Relaxed structures from a DFT study of interstitial Ta in HfZrO4 (Cmmm)

They can include metastable forms and reference structures, such as a clean host or a free molecule. Learned potentials proposed many of the starting structures, and made any amorphous part.

A periodic cell (Hf12O48TaZr12, charge +2, atomic moments summing to 0.8 μB), relaxed in r2SCAN with forces of up to 0.13 eV/Å left:
73
Lattice="6.855 -6.8707 0 -6.855 -6.8707 0 0 0 -9.7154" pbc="T T T"
O -1.357 -10.269 -9.675
Hf 3.4 -10.288 -9.691
O -4.749 -6.883 -9.683
Hf 0.038 -6.913 -9.693
O 4.795 -6.935 -9.679
O 1.332 -3.451 -9.683
Hf 3.407 -3.42 -9.68
Hf 0.028 -0.044 -9.679
O 0.01 -12.442 -8.088
Zr 0.023 -10.334 -8.084
O -3.442 -8.973 -8.088
O 3.364 -8.98 -8.085
O 0.076 -8.222 -8.088
Zr -3.368 -6.873 -8.087
Zr 3.416 -6.869 -8.089
O -0.01 -5.599 -8.087
O 3.429 -4.761 -8.085
O -3.405 -4.732 -8.084
Zr -0.048 -3.458 -8.085
O 0.026 -1.358 -8.086
Hf -3.444 -10.286 -6.495
O -1.356 -10.267 -6.495
Hf 3.401 -10.289 -6.479
O -2.038 -6.992 -6.451
O -4.748 -6.88 -6.49
Hf 0.039 -6.915 -6.481
O 4.797 -6.933 -6.499
O 1.333 -3.447 -6.49
Hf 0.032 -0.04 -6.494
O 1.33 -10.33 -6.434
O 2.111 -6.875 -6.435
O -1.378 -3.339 -6.45
O -0.055 -5.5 -4.967
O -3.359 -4.828 -4.962
O -0.081 -12.463 -4.885
Zr -0.084 -10.407 -4.873
Zr -3.436 -6.942 -4.876
Zr 3.531 -6.788 -4.88
O 3.518 -4.737 -4.885
Zr 0.023 -3.387 -4.876
O -3.467 -9.008 -4.827
O 0.052 -1.321 -4.829
O 3.235 -9.014 -4.68
O 0.199 -8.181 -4.683
O 1.344 -10.688 -3.225
O -1.359 -10.271 -3.228
Ta 1.72 -8.601 -3.228
Hf -6.825 -6.863 -3.23
O 4.798 -6.931 -3.23
O -4.755 -6.81 -3.229
O -2.097 -6.795 -3.229
Hf -0.079 -6.526 -3.232
O 2.096 -6.514 -3.232
Hf -3.336 -3.805 -3.225
O -1.318 -3.536 -3.228
O 1.34 -3.521 -3.228
Hf 3.409 -3.468 -3.229
O 3.241 -9.021 -1.774
O 0.205 -8.187 -1.777
O -0.079 -12.465 -1.573
Zr -0.091 -10.414 -1.579
O -3.467 -9.01 -1.629
Zr -3.438 -6.943 -1.582
Zr 3.524 -6.794 -1.586
O 3.521 -4.738 -1.573
Zr 0.021 -3.388 -1.582
O 0.052 -1.322 -1.631
O -0.056 -5.503 -1.494
O -3.36 -4.831 -1.49
O 1.328 -10.327 -0.023
O -2.038 -6.992 -0.006
O 2.109 -6.872 -0.024
O -1.378 -3.339 -0.006

A periodic cell (Hf12O48TaZr12, charge +4, atomic moments summing to 0.8 μB), relaxed in r2SCAN with forces of up to 0.24 eV/Å left:
73
Lattice="6.855 -6.8707 0 -6.855 -6.8707 0 0 0 -9.7154" pbc="T T T"
Hf -0.07 -13.633 -9.672
Hf -3.376 -10.295 -9.672
O -1.314 -10.234 -9.697
Hf -0.083 -6.756 -9.713
O 4.72 -6.846 -9.693
Hf -3.378 -3.432 -9.702
O 1.378 -3.436 -9.652
O -4.826 -6.757 -9.646
O -0.059 -12.315 -8.098
Zr 0.081 -10.201 -8.099
O 3.426 -8.983 -8.098
O -3.4 -8.942 -8.099
O -0.036 -8.069 -8.097
Zr -3.38 -6.837 -8.099
Zr 3.313 -6.849 -8.097
O -0.118 -5.465 -8.098
O -3.325 -4.713 -8.099
O 3.466 -4.741 -8.098
Zr -0.073 -3.355 -8.098
O -0.04 -1.248 -8.097
Hf -0.07 -13.631 -6.524
Hf -3.376 -10.294 -6.525
O 1.397 -10.323 -6.46
O -1.315 -10.233 -6.5
O -4.826 -6.756 -6.549
Hf -0.082 -6.755 -6.483
O 4.72 -6.844 -6.502
Hf -3.378 -3.433 -6.495
O 1.377 -3.437 -6.543
O -2.154 -6.813 -6.403
O 2.014 -6.724 -6.445
O -1.305 -3.365 -6.396
O 0.036 -8.169 -4.959
Zr -0.02 -10.298 -4.906
O -3.536 -8.973 -4.89
O 3.384 -8.907 -4.896
Zr -3.655 -6.964 -4.923
Zr 3.441 -6.736 -4.896
Zr 0.209 -3.224 -4.92
O 0.1 -1.215 -4.891
O -0.061 -12.359 -4.849
O 3.486 -4.693 -4.847
O -3.291 -4.699 -4.681
O -0.244 -5.478 -4.648
Hf -0.069 -13.66 -3.24
Hf -3.365 -10.258 -3.241
O -1.314 -10.158 -3.241
O 1.353 -10.138 -3.241
Ta 3.291 -9.89 -3.24
Hf 0.162 -7.181 -3.24
O -2.15 -7.03 -3.24
O 2.101 -6.872 -3.24
O 4.744 -6.874 -3.239
O -4.836 -6.772 -3.241
Hf -1.769 -5.059 -3.24
O 1.397 -3.42 -3.24
O -1.303 -3.088 -3.237
O -0.242 -5.478 -1.831
O -3.29 -4.698 -1.8
O -0.062 -12.359 -1.632
Zr -0.019 -10.299 -1.575
O -3.535 -8.973 -1.591
O 3.38 -8.906 -1.584
Zr -3.657 -6.965 -1.558
Zr 3.44 -6.737 -1.583
O 3.483 -4.693 -1.635
Zr 0.21 -3.225 -1.56
O 0.103 -1.215 -1.589
O 0.037 -8.17 -1.522
O -2.155 -6.812 -0.08
O -1.305 -3.362 -0.084
O 1.397 -10.323 -0.021
O 2.013 -6.724 -0.034

A periodic cell (Hf12O48TaZr12, charge +5), relaxed in HSE06 with forces of up to 0.11 eV/Å left:
73
Lattice="6.855 -6.8707 0 -6.855 -6.8707 0 0 0 -9.7154" pbc="T T T"
Hf 0.001 -7.015 -9.714
O -2.13 -6.885 -9.713
O 4.771 -6.867 -9.714
O -1.31 -3.46 -9.714
O 0.028 -5.59 -8.155
Zr 0.052 -10.395 -8.12
O 3.372 -8.945 -8.14
Zr -3.453 -6.807 -8.12
Zr 3.405 -6.817 -8.143
O 3.444 -4.736 -8.145
Zr 0.055 -3.508 -8.141
O 0.095 -1.381 -8.142
O 0.025 -12.482 -8.032
O -3.499 -8.92 -8.046
O 0.112 -8.28 -8.04
O -3.424 -4.713 -8.036
O -1.363 -10.32 -6.58
O -2.015 -6.859 -6.617
Hf 3.586 -10.114 -6.549
O 4.748 -6.972 -6.508
Hf 0.094 -6.814 -6.545
O 2.124 -6.837 -6.455
O 1.339 -3.509 -6.462
Hf 3.373 -3.498 -6.533
O -1.285 -3.354 -6.507
Hf -0.128 -0.216 -6.55
O 1.358 -10.604 -6.199
O -4.737 -6.598 -6.214
O -0.136 -12.455 -4.857
Zr -0.429 -10.084 -4.863
O -3.255 -9.036 -4.858
O 3.415 -8.954 -4.856
O -0.29 -8.119 -4.859
Zr -2.851 -7.125 -4.859
Zr 3.441 -6.831 -4.858
O -0.069 -5.562 -4.858
O -3.229 -4.76 -4.859
O 3.524 -4.764 -4.857
Zr 0.03 -3.493 -4.857
O 0.05 -1.374 -4.858
Ta -5.101 -5.201 -4.848
O 1.365 -10.608 -3.51
O -4.737 -6.599 -3.498
O 2.123 -6.837 -3.259
O 1.34 -3.507 -3.252
Hf 3.588 -10.111 -3.161
O 4.746 -6.974 -3.207
Hf 0.094 -6.816 -3.172
Hf 3.376 -3.496 -3.181
O -1.283 -3.353 -3.208
Hf -0.132 -0.221 -3.163
O -1.36 -10.321 -3.141
O -2.015 -6.859 -3.1
O 0.022 -12.484 -1.684
O -3.494 -8.92 -1.668
O 0.11 -8.279 -1.675
O -3.419 -4.714 -1.679
Zr 0.047 -10.395 -1.597
O 3.373 -8.943 -1.573
Zr -3.443 -6.805 -1.589
Zr 3.403 -6.815 -1.571
O 0.026 -5.592 -1.56
O 3.445 -4.736 -1.57
Zr 0.056 -3.51 -1.574
O 0.091 -1.383 -1.57
Hf 0.003 -13.723 0.001
O 1.355 -10.411 -0.002
O -1.261 -10.315 0.001
Hf -3.4 -10.193 0.001
O 2.081 -6.876 0
O -4.755 -6.781 -0.001
Hf -3.397 -3.474 0
O 1.38 -3.452 0

A periodic cell (Hf12O48TaZr12, charge +4, net moment 1 μB), relaxed in HSE06:
73
Lattice="6.855 -6.8707 0 -6.855 -6.8707 0 0 0 -9.7154" pbc="T T T"
Hf -6.8 -6.877 -9.674
O -2.131 -6.763 -9.69
Hf -0.136 -6.654 -9.652
Hf -3.286 -3.626 -9.652
O -1.291 -3.517 -9.69
Hf 3.379 -3.403 -9.674
O -1.365 -10.325 -9.62
O 4.799 -6.826 -9.62
O 3.451 -9.022 -8.157
O -0.017 -8.129 -8.157
O 0.096 -12.333 -8.132
Zr 0.046 -10.219 -8.078
O -3.413 -9.008 -8.063
Zr -3.469 -6.928 -8.062
Zr 3.388 -6.932 -8.077
O 3.339 -4.818 -8.132
Zr 0.048 -3.352 -8.062
O -0.009 -1.272 -8.063
O 0.065 -5.482 -8.049
O -3.488 -4.797 -8.049
Hf -0.018 -13.622 -6.479
O -1.274 -10.295 -6.48
Hf 3.454 -10.267 -6.479
O 1.353 -10.188 -6.479
O 2.08 -6.963 -6.479
O -4.791 -6.887 -6.479
O -2.107 -6.878 -6.479
Hf -0.021 -6.883 -6.479
O 4.707 -6.856 -6.479
Hf 3.451 -3.529 -6.479
O -1.315 -3.402 -6.479
O 1.369 -3.393 -6.479
Zr 0.045 -10.219 -4.881
O -3.412 -9.008 -4.895
Zr -3.469 -6.929 -4.897
Zr 3.388 -6.932 -4.881
O 0.065 -5.482 -4.909
O -3.486 -4.798 -4.91
Zr 0.047 -3.352 -4.897
O -0.009 -1.272 -4.895
O 0.094 -12.333 -4.827
O 3.451 -9.022 -4.801
O -0.018 -8.129 -4.801
O 3.338 -4.818 -4.827
O -1.365 -10.324 -3.338
Hf -6.8 -6.877 -3.285
O -2.131 -6.763 -3.268
O 4.798 -6.826 -3.338
Hf -0.136 -6.653 -3.306
Hf -3.286 -3.627 -3.306
O -1.291 -3.517 -3.268
Hf 3.378 -3.403 -3.284
O -4.757 -6.921 -3.227
O 1.335 -3.359 -3.227
O 1.377 -10.035 -3.033
O 2.057 -7.116 -3.033
O -0.102 -12.425 -1.621
Zr -0.377 -10.46 -1.621
O -3.332 -8.988 -1.621
O 3.634 -9.022 -1.621
Ta 1.717 -8.575 -1.622
O -0.2 -8.129 -1.621
Zr -3.442 -6.919 -1.621
Zr 3.81 -6.691 -1.621
O 0.039 -5.477 -1.621
O -3.461 -4.803 -1.621
O 3.535 -4.726 -1.621
Zr 0.02 -3.361 -1.621
O -0.09 -1.292 -1.622
O 1.376 -10.035 -0.211
O 2.057 -7.115 -0.211
O -4.757 -6.921 -0.016
O 1.335 -3.359 -0.016

A periodic cell (Hf12O48TaZr12, charge +3), relaxed in HSE06:
73
Lattice="6.855 -6.8707 0 -6.855 -6.8707 0 0 0 -9.7154" pbc="T T T"
Hf 0.032 -13.708 -9.689
O -2.141 -6.766 -9.692
Hf -0.135 -6.656 -9.657
Hf -3.287 -3.624 -9.656
O -1.281 -3.514 -9.692
Hf 3.402 -3.442 -9.689
O -1.354 -10.337 -9.622
O 4.788 -6.813 -9.623
O 3.471 -9.019 -8.152
O -0.037 -8.131 -8.152
O 0.094 -12.331 -8.116
Zr 0.053 -10.22 -8.083
O -3.409 -9.013 -8.077
Zr -3.476 -6.937 -8.066
Zr 3.382 -6.931 -8.083
O 3.342 -4.82 -8.116
Zr 0.053 -3.343 -8.065
O -0.014 -1.267 -8.077
O 0.05 -5.477 -8.046
O -3.473 -4.803 -8.046
Hf -0.027 -13.64 -6.48
O -1.273 -10.292 -6.48
O 1.364 -10.183 -6.478
O 2.07 -6.968 -6.479
O -4.796 -6.899 -6.479
O -2.114 -6.886 -6.48
Hf -0.031 -6.879 -6.479
O 4.706 -6.858 -6.479
Hf 3.459 -3.511 -6.479
Hf -3.391 -3.401 -6.48
O -1.307 -3.394 -6.479
O 1.374 -3.381 -6.479
Zr 0.05 -10.22 -4.876
O -3.407 -9.013 -4.881
Zr -3.475 -6.938 -4.893
Zr 3.381 -6.931 -4.875
O 0.051 -5.478 -4.912
O -3.471 -4.803 -4.913
Zr 0.053 -3.343 -4.893
O -0.013 -1.267 -4.882
O 0.091 -12.331 -4.843
O 3.471 -9.02 -4.806
O -0.039 -8.131 -4.806
O 3.34 -4.82 -4.842
Hf 0.031 -13.708 -3.269
O -1.354 -10.337 -3.335
O -2.141 -6.765 -3.266
O 4.787 -6.815 -3.336
Hf -0.134 -6.655 -3.302
Hf -3.287 -3.625 -3.302
O -1.281 -3.514 -3.266
Hf 3.402 -3.443 -3.269
O -4.766 -6.918 -3.232
O 1.344 -3.361 -3.231
O 1.408 -10.044 -3.084
O 2.025 -7.106 -3.083
O -0.044 -12.395 -1.621
Zr -0.293 -10.37 -1.621
O -3.337 -9.001 -1.621
O 3.668 -9.046 -1.621
Ta 1.716 -8.575 -1.622
O -0.235 -8.104 -1.621
Zr -3.456 -6.93 -1.622
Zr 3.727 -6.78 -1.621
O 0.045 -5.466 -1.621
O -3.466 -4.813 -1.621
O 3.478 -4.755 -1.621
Zr 0.034 -3.35 -1.621
O -0.085 -1.279 -1.621
O 1.408 -10.046 -0.16
O 2.026 -7.107 -0.16
O -4.766 -6.919 -0.012
O 1.344 -3.362 -0.011

A periodic cell (Hf12O48TaZr12, charge +2, net moment 1 μB), relaxed in HSE06 with forces of up to 0.14 eV/Å left:
73
Lattice="6.855 -6.8707 0 -6.855 -6.8707 0 0 0 -9.7154" pbc="T T T"
Hf -6.809 -6.853 -9.697
O -2.13 -6.76 -9.679
Hf -0.097 -6.742 -9.683
Hf -3.326 -3.537 -9.687
O -1.292 -3.52 -9.679
Hf 3.388 -3.425 -9.695
O -1.374 -10.344 -9.605
O 4.807 -6.807 -9.605
O 0.1 -12.356 -8.113
Zr 0.056 -10.25 -8.089
O -3.423 -8.989 -8.08
O 3.453 -8.995 -8.136
O -0.019 -8.158 -8.137
Zr -3.467 -6.894 -8.077
Zr 3.377 -6.902 -8.087
O 0.051 -5.507 -8.066
O -3.474 -4.771 -8.066
O 3.335 -4.796 -8.114
Zr 0.046 -3.384 -8.076
O -0.002 -1.289 -8.081
Hf -0.027 -13.672 -6.477
O -1.281 -10.307 -6.479
O 1.362 -10.213 -6.479
O -4.789 -6.882 -6.479
O -2.112 -6.868 -6.48
Hf -0.028 -6.875 -6.481
O 2.07 -6.938 -6.479
O 4.715 -6.843 -6.479
Hf 3.461 -3.479 -6.481
Hf -3.394 -3.405 -6.477
O -1.31 -3.412 -6.479
O 1.368 -3.398 -6.479
Zr 0.056 -10.249 -4.87
O -3.42 -8.991 -4.878
Zr -3.467 -6.896 -4.881
Zr 3.377 -6.901 -4.871
O 0.052 -5.509 -4.893
O -3.473 -4.774 -4.893
Zr 0.045 -3.386 -4.882
O 0.001 -1.291 -4.878
O 0.098 -12.354 -4.845
O 3.452 -8.993 -4.821
O -0.02 -8.156 -4.822
O 3.333 -4.795 -4.846
O -1.374 -10.344 -3.353
O 4.807 -6.807 -3.354
Hf -6.809 -6.854 -3.264
O -2.129 -6.76 -3.28
Hf -0.096 -6.743 -3.271
Hf -3.325 -3.538 -3.276
O -1.292 -3.52 -3.279
Hf 3.388 -3.426 -3.261
O -4.754 -6.909 -3.219
O 1.333 -3.372 -3.219
O 1.359 -10.093 -3.082
O 2.075 -7.056 -3.083
O -0.073 -12.406 -1.622
Zr -0.327 -10.358 -1.62
O -3.339 -8.983 -1.621
O 3.774 -9.018 -1.623
Ta 1.717 -8.575 -1.621
O -0.34 -8.133 -1.62
Zr -3.407 -6.892 -1.621
Zr 3.76 -6.793 -1.622
O 0.045 -5.496 -1.62
O -3.466 -4.784 -1.622
O 3.505 -4.745 -1.621
Zr -0.015 -3.388 -1.622
O -0.083 -1.297 -1.622
O 1.358 -10.095 -0.161
O 2.075 -7.057 -0.16
O -4.754 -6.908 -0.025
O 1.332 -3.371 -0.024

A periodic cell (Hf12O48TaZr12, charge +1), relaxed in HSE06 with forces of up to 0.20 eV/Å left:
73
Lattice="6.855 -6.8707 0 -6.855 -6.8707 0 0 0 -9.7154" pbc="T T T"
Hf -3.397 -10.306 -9.691
O -1.314 -10.251 -9.699
O 1.35 -10.318 -9.706
Hf 3.428 -10.291 -9.693
O 4.753 -6.953 -9.701
O -4.763 -6.892 -9.684
Hf 0.011 -6.91 -9.7
O 2.09 -6.88 -9.707
O 1.348 -3.441 -9.682
Hf -0.018 -0.025 -9.691
O -0.025 -12.425 -8.087
Zr 0.004 -10.318 -8.088
O -3.427 -8.979 -8.087
O 3.397 -8.984 -8.085
O 0.042 -8.213 -8.087
Zr -3.397 -6.892 -8.088
Zr 3.437 -6.884 -8.087
O -0.036 -5.578 -8.087
O -3.379 -4.757 -8.087
O 3.465 -4.778 -8.086
Zr -0.02 -3.44 -8.087
O 0.011 -1.351 -8.086
Hf -3.397 -10.307 -6.484
O 1.35 -10.321 -6.467
Hf 3.428 -10.293 -6.481
O -1.314 -10.248 -6.473
O -4.762 -6.891 -6.489
Hf 0.011 -6.911 -6.474
O 2.091 -6.883 -6.466
O 4.752 -6.95 -6.472
O 1.348 -3.439 -6.491
O -1.338 -3.338 -6.45
Hf -0.017 -0.025 -6.481
O -2.078 -6.994 -6.45
O -0.062 -5.47 -4.976
O -3.351 -4.858 -4.977
O -0.08 -12.438 -4.893
Zr -3.47 -6.963 -4.873
O 3.518 -4.764 -4.893
Zr 0.055 -3.367 -4.875
Zr 0.023 -10.353 -4.85
O -3.451 -9.017 -4.817
Zr 3.416 -6.851 -4.844
O 0.035 -1.315 -4.817
O 3.262 -9.065 -4.672
O 0.181 -8.137 -4.67
Hf -0.02 -13.68 -3.228
O 1.383 -10.753 -3.229
O -1.301 -10.285 -3.229
Ta 1.721 -8.604 -3.229
O 4.742 -6.919 -3.228
O -4.772 -6.824 -3.229
O -2.134 -6.768 -3.229
Hf -0.107 -6.484 -3.228
O 2.054 -6.452 -3.228
Hf -3.31 -3.846 -3.229
O -1.281 -3.564 -3.228
O 1.355 -3.507 -3.228
Hf 3.459 -3.522 -3.229
O 3.261 -9.066 -1.786
O 0.18 -8.139 -1.788
O -0.079 -12.437 -1.564
Zr 0.024 -10.351 -1.609
O -3.451 -9.016 -1.64
Zr -3.471 -6.963 -1.585
Zr 3.417 -6.849 -1.61
O 3.519 -4.765 -1.564
Zr 0.055 -3.366 -1.581
O 0.036 -1.315 -1.641
O -0.065 -5.47 -1.482
O -3.353 -4.858 -1.48
O -2.078 -6.993 -0.008
O -1.339 -3.337 -0.007

A periodic cell (Hf12O48TaZr12, net moment 1 μB), relaxed in HSE06 with forces of up to 0.16 eV/Å left:
73
Lattice="6.855 -6.8707 0 -6.855 -6.8707 0 0 0 -9.7154" pbc="T T T"
Hf -3.375 -10.323 -9.699
O 1.364 -10.307 -9.693
O -1.304 -10.239 -9.706
O 4.744 -6.965 -9.707
O -4.776 -6.901 -9.683
Hf -0.001 -6.897 -9.701
O 2.076 -6.893 -9.694
Hf 6.814 -6.878 -9.698
Hf -3.414 -3.433 -9.7
O 1.361 -3.432 -9.683
O -0.04 -12.414 -8.087
Zr 0.006 -10.305 -8.088
O -3.426 -8.993 -8.087
O 3.419 -8.999 -8.086
O 0.02 -8.202 -8.087
Zr -3.41 -6.904 -8.088
Zr 3.433 -6.896 -8.086
O -0.043 -5.556 -8.087
O -3.372 -4.775 -8.087
O 3.48 -4.787 -8.086
Zr -0.006 -3.427 -8.086
O 0.01 -1.338 -8.086
Hf -3.374 -10.324 -6.475
O 1.363 -10.309 -6.479
O -1.303 -10.237 -6.466
O -2.094 -6.995 -6.453
O 4.743 -6.962 -6.466
O -4.776 -6.899 -6.489
Hf -0.002 -6.898 -6.472
O 2.076 -6.895 -6.48
Hf 6.814 -6.879 -6.474
Hf -3.415 -3.435 -6.473
O 1.361 -3.43 -6.49
O -1.321 -3.336 -6.453
O -0.073 -5.457 -4.976
O -3.34 -4.875 -4.976
O -0.056 -12.418 -4.899
Zr -3.487 -6.975 -4.873
O 3.494 -4.784 -4.899
Zr 0.072 -3.357 -4.873
Zr 0.06 -10.302 -4.823
O -3.444 -9.029 -4.812
Zr 3.377 -6.902 -4.821
O 0.027 -1.303 -4.812
O 3.315 -9.098 -4.697
O 0.127 -8.103 -4.697
Hf -0.035 -13.639 -3.228
O 1.432 -10.754 -3.229
O -1.309 -10.326 -3.229
Ta 1.72 -8.602 -3.229
O 4.748 -6.876 -3.228
O -4.782 -6.836 -3.229
O -2.16 -6.769 -3.229
Hf -0.136 -6.488 -3.228
O 2.007 -6.448 -3.228
Hf -3.28 -3.843 -3.229
O -1.255 -3.562 -3.228
Hf 3.474 -3.562 -3.229
O 1.366 -3.495 -3.228
O 3.313 -9.098 -1.761
O 0.126 -8.104 -1.762
O -0.054 -12.417 -1.558
Zr 0.062 -10.299 -1.636
O -3.443 -9.028 -1.645
Zr -3.487 -6.974 -1.585
Zr 3.379 -6.899 -1.633
O 3.495 -4.784 -1.558
Zr 0.072 -3.356 -1.583
O 0.028 -1.303 -1.645
O -0.075 -5.456 -1.482
O -3.342 -4.874 -1.482
O -2.094 -6.995 -0.005
O -1.322 -3.335 -0.005

A periodic cell (Hf12O48TaZr12, charge -2, net moment 1 μB), relaxed in HSE06:
73
Lattice="6.855 -6.8707 0 -6.855 -6.8707 0 0 0 -9.7154" pbc="T T T"
O 1.386 -10.258 -9.677
O -1.31 -10.212 -9.71
O 4.757 -6.976 -9.711
O -4.775 -6.911 -9.691
Hf 0.014 -6.879 -9.711
O 2.062 -6.922 -9.677
Hf -3.421 -3.435 -9.711
O 1.367 -3.405 -9.692
O -0.04 -12.399 -8.097
Zr 0.009 -10.288 -8.097
O -3.436 -8.993 -8.097
O 3.459 -9.002 -8.096
O -0.011 -8.183 -8.097
Zr -3.407 -6.911 -8.097
Zr 3.438 -6.897 -8.096
O -0.043 -5.526 -8.097
O -3.365 -4.788 -8.097
O 3.488 -4.786 -8.096
Zr -0.001 -3.403 -8.096
O 0.028 -1.321 -8.096
Hf -3.346 -10.33 -6.475
O 1.386 -10.263 -6.517
O -1.309 -10.209 -6.482
O -2.097 -6.997 -6.466
O 4.757 -6.974 -6.483
O -4.774 -6.909 -6.502
Hf 0.014 -6.879 -6.482
O 2.061 -6.927 -6.516
Hf 6.794 -6.856 -6.475
Hf -3.422 -3.435 -6.482
O 1.367 -3.403 -6.502
O -1.31 -3.318 -6.466
O -0.083 -5.423 -5.005
O -3.323 -4.891 -5.005
O 0.01 -12.395 -4.927
Zr -3.494 -6.986 -4.89
O 3.436 -4.79 -4.927
Zr 0.087 -3.329 -4.889
Zr 0.089 -10.232 -4.763
O -3.431 -9.032 -4.811
Zr 3.357 -6.956 -4.761
O 0.023 -1.282 -4.811
O 3.378 -9.143 -4.701
O 0.071 -8.042 -4.701
Hf -0.029 -13.57 -3.238
O 1.517 -10.763 -3.238
O -1.358 -10.454 -3.24
Ta 1.724 -8.592 -3.239
O -4.769 -6.84 -3.239
O -2.184 -6.735 -3.239
O 4.805 -6.731 -3.238
Hf -0.158 -6.451 -3.239
O 1.931 -6.422 -3.239
Hf -3.25 -3.863 -3.239
O -1.224 -3.579 -3.238
Hf 3.476 -3.615 -3.239
O 1.362 -3.474 -3.239
O 3.376 -9.142 -1.777
O 0.07 -8.043 -1.777
Zr 0.091 -10.23 -1.717
O -3.43 -9.032 -1.667
Zr 3.359 -6.953 -1.715
O 0.024 -1.282 -1.667
O 0.012 -12.395 -1.551
Zr -3.495 -6.985 -1.589
O 3.437 -4.79 -1.551
Zr 0.087 -3.329 -1.588
O -0.084 -5.424 -1.473
O -3.325 -4.891 -1.473
Hf -3.347 -10.33 -0.003
O -2.097 -6.996 -0.012
Hf 6.794 -6.855 -0.002
O -1.311 -3.317 -0.012

A periodic cell (Hf12O48TaZr12, charge -3), relaxed in HSE06 with forces of up to 0.16 eV/Å left:
73
Lattice="6.855 -6.8707 0 -6.855 -6.8707 0 0 0 -9.7154" pbc="T T T"
O 1.359 -10.635 -9.71
Hf -3.387 -10.322 -9.71
O -1.29 -10.253 -9.711
Ta 1.687 -8.477 -9.708
Hf 6.817 -6.858 -9.709
O -4.778 -6.824 -9.71
O -2.16 -6.793 -9.711
O 4.793 -6.721 -9.71
Hf -0.164 -6.316 -9.709
O 1.925 -6.32 -9.711
Hf -3.338 -3.557 -9.71
O 1.467 -3.136 -9.709
O -1.428 -3.028 -9.711
O 0.104 -8.119 -8.197
Zr 3.34 -6.899 -8.19
Zr 0.021 -3.477 -8.204
Zr 0.031 -10.313 -8.084
O -3.369 -8.961 -8.077
Zr -3.479 -6.901 -8.072
O 3.45 -4.722 -8.078
O 0.016 -1.298 -8.101
O -0.036 -12.414 -8.048
O 3.102 -9.04 -8.04
O -3.327 -4.812 -8.035
O -0.195 -5.472 -7.833
O -1.337 -10.275 -6.479
O -2.125 -6.969 -6.457
Hf -0.004 -6.95 -6.459
O 4.73 -6.966 -6.471
O -4.792 -6.867 -6.468
Hf 6.779 -6.922 -6.486
O 1.344 -3.46 -6.467
Hf -3.406 -3.44 -6.46
Hf 3.404 -3.445 -6.48
O -1.363 -3.337 -6.455
O 1.317 -10.372 -6.442
O 2.046 -6.835 -6.436
O -0.08 -12.446 -4.853
Zr -0.032 -10.377 -4.853
O -3.468 -8.984 -4.852
O 3.365 -8.989 -4.852
O -0.021 -8.263 -4.853
Zr -3.449 -6.899 -4.853
Zr 3.413 -6.879 -4.853
O -0.063 -5.577 -4.854
O -3.432 -4.791 -4.853
O 3.485 -4.769 -4.853
Zr -0.017 -3.467 -4.852
O 0.033 -1.354 -4.852
O 1.317 -10.375 -3.264
O 2.047 -6.834 -3.271
O -1.337 -10.273 -3.226
O -2.124 -6.969 -3.248
O 4.729 -6.962 -3.236
O -4.792 -6.864 -3.238
Hf -0.004 -6.949 -3.247
Hf 6.78 -6.923 -3.218
O 1.344 -3.459 -3.238
Hf -3.407 -3.441 -3.245
Hf 3.405 -3.448 -3.225
O -1.364 -3.337 -3.249
O -0.197 -5.473 -1.872
O -0.038 -12.415 -1.657
O 3.102 -9.04 -1.664
O -3.328 -4.812 -1.669
Zr 0.03 -10.316 -1.622
O -3.37 -8.961 -1.629
Zr -3.478 -6.901 -1.633
O 3.45 -4.723 -1.627
O 0.016 -1.298 -1.604
O 0.109 -8.119 -1.513
Zr 3.339 -6.902 -1.513
Zr 0.021 -3.478 -1.501

A periodic cell (Hf12O48TaZr12, charge +1, net moment 2 μB), relaxed in HSE06 with forces of up to 0.14 eV/Å left:
73
Lattice="6.855 -6.8707 0 -6.855 -6.8707 0 0 0 -9.7154" pbc="T T T"
Hf -3.415 -10.312 -9.69
O -1.324 -10.26 -9.698
Hf 3.423 -10.297 -9.701
O -4.757 -6.894 -9.685
Hf 0.016 -6.904 -9.703
O 4.763 -6.944 -9.7
O 1.342 -3.439 -9.685
Hf -0.004 -0.021 -9.689
O -0.015 -12.419 -8.087
Zr 0.02 -10.314 -8.085
O -3.432 -8.986 -8.087
O 3.396 -8.988 -8.086
O 0.043 -8.213 -8.088
Zr -3.39 -6.89 -8.088
Zr 3.419 -6.887 -8.089
O -0.022 -5.57 -8.088
O -3.393 -4.761 -8.086
O 3.454 -4.782 -8.086
Zr -0.025 -3.441 -8.086
O 0.016 -1.345 -8.086
Hf -3.411 -10.31 -6.484
O -1.323 -10.258 -6.473
O 1.339 -10.315 -6.455
Hf 3.423 -10.298 -6.472
O -2.076 -6.99 -6.455
O -4.756 -6.892 -6.487
Hf 0.016 -6.904 -6.472
O 2.101 -6.888 -6.456
O 4.763 -6.941 -6.475
O 1.342 -3.437 -6.488
O -1.339 -3.34 -6.455
Hf -0.001 -0.019 -6.483
O -0.069 -5.473 -4.967
O -3.345 -4.856 -4.965
O -0.059 -12.425 -4.891
Zr -3.46 -6.958 -4.873
Zr 3.467 -6.853 -4.852
O 3.496 -4.777 -4.891
Zr 0.046 -3.372 -4.873
Zr -0.022 -10.345 -4.846
O -3.452 -9.02 -4.819
O 0.036 -1.31 -4.82
O 3.291 -9.054 -4.705
O 0.146 -8.144 -4.706
Hf 0.006 -13.681 -3.228
O 1.405 -10.7 -3.226
O -1.337 -10.322 -3.228
Ta 1.719 -8.602 -3.229
O 4.775 -6.882 -3.229
O -4.764 -6.827 -3.229
O -2.141 -6.792 -3.229
Hf -0.122 -6.52 -3.231
O 2.035 -6.505 -3.231
Hf -3.293 -3.811 -3.227
O -1.274 -3.539 -3.228
O 1.348 -3.504 -3.228
Hf 3.433 -3.52 -3.228
O 3.294 -9.058 -1.752
O 0.148 -8.148 -1.753
O -0.058 -12.426 -1.566
Zr -0.027 -10.348 -1.606
O -3.451 -9.02 -1.638
Zr -3.461 -6.959 -1.585
Zr 3.463 -6.857 -1.61
O 3.498 -4.778 -1.566
Zr 0.045 -3.373 -1.583
O 0.036 -1.311 -1.638
O -0.07 -5.475 -1.493
O -3.346 -4.857 -1.49
O 1.338 -10.314 -0.002
O -2.076 -6.991 -0.003
O 2.1 -6.887 -0.003
O -1.34 -3.341 -0.002
